First-principles data

Q: What does MACE-MPA-0 (machine-learned potential) give for tetragonal Rh4Cu [I4/mmm]?
A: The volume is 13.7 Å3/atom.

Q: What does DFT (LDA) give for molybdenum?
A: The volume is 15.0 Å3/atom.
As measured, it has a volume of 15.57 Å³/atom (diffraction).

Q: What does PET-OMat-S (machine-learned potential) give for bcc palladium?
A: The volume is 15.4 Å3/atom.
In experiments on Pd (Fm-3m), the volume is 14.71 Å³/atom (diffraction).

Q: What does DFT-r2SCAN give for tetragonal aluminum arsenide [P42/mnm]?
A: The volume is 23.9 Å3/atom.
Experimentally, AlAs (F-43m) has a volume of 22.67 Å³/atom (diffraction).